{"compound": "Mg4Mn4Sn2SiGe", "space_group": "Imm2", "method": "PBEsol", "excess enthalpy over a mechanical mixture of I4mm Mg4Mn4Si3Ge and I4mm Mg4Mn4Sn3Ge [meV per atom]": 20.20, "polycrystalline Poisson's ratio ν (Hill average)": 0.280, "longitudinal sound velocity vl (polycrystalline) [km/s]": 5.056, "polycrystalline transverse sound velocity [km/s]": 2.796, "ΘD (elastic) [K]": 359.7}
{"compound": "Ni7Au", "space_group": "Fm-3m", "method": "PBEsol", "average volume per atom [Å³/atom]": 11.3}
{"compound": "Pb3ZnS3Te", "space_group": "Pm", "method": "SevenNet-0 (machine-learned potential)", "ΔHf [eV/atom]": -0.47}
{"compound": "B11 TiAg", "space_group": "P4/nmm", "system": "+2.4% uniaxial strain along [110], other dimensions held", "method": "MACE-MPA-0 (machine-learned potential)", "energy difference ΔE with respect to the unstrained lattice [meV per atom]": 4.157, "uniaxial stress (tension positive) [GPa]": 3.072}
{"compound": "BaRhIrGa2", "space_group": "I-4m2", "method": "SG4", "computed band gap [eV]": 0.00}
{"compound": "Ag2TlBiCl6", "space_group": "R3", "system": "+1% biaxial strain in the (0001) plane", "method": "PBEsol", "energy difference ΔE with respect to the unstrained lattice [meV per atom]": 0.461, "mean in-plane stress (negative in compression) [GPa]": 0.274}
{"compound": "Cu4SnSb10", "space_group": "R3m", "method": "PBEsol", "remark": "without LO-TO splitting", "top zone-centre optical mode [cm-1]": 222}
{"compound": "CaIrO3-type MgGeO3", "system": "-2% biaxial strain in the (010) plane", "method": "rigid-ion Morse (force field)", "average volume per atom [Å³/atom]": 9.1, "measured": "unstrained MgGeO3 (C2/c): volume 10.88 Å³/atom (293 K, diffraction)"}
{"compound": "Al4PAs2Sb", "space_group": "R3m", "method": "GFN1-xTB (tight binding)", "remark": "without LO-TO splitting", "top zone-centre optical mode [cm-1]": 456}
{"compound": "InGa4As2Sb3", "space_group": "Imm2", "system": "+2% biaxial strain in the (001) plane", "method": "PBEsol", "average volume per atom [Å³/atom]": 27.7}
{"compound": "Al5PAs4", "space_group": "I-4m2", "method": "GFN1-xTB (tight binding)", "average volume per atom [Å³/atom]": 21.6}
{"compound": "CoPt2", "space_group": "Immm", "method": "HSE06", "average volume per atom [Å³/atom]": 14.5}